formula  symmetry  system  functional  calculated E_g [eV]  expt.
InGaZnO4  R3m  -  revPBE+D3  1.46  InGaZnO4 (R-3m): band gap = 3.5 eV (single crystal)
hexagonal WSTe  P63mc, hexagonal  sheet, 4 ML  HSEsol  0.00  -
wulfenite (MoPbO4)  -  (001) surface, 12.3 Å slab  HSE06@PBE  4.19  -
B1 PbSe  -  (001) surface, 12.4 Å slab  PBE  1.04  bulk PbSe (Fm-3m): band gap = 0.27 eV (powder, diffuse reflectance)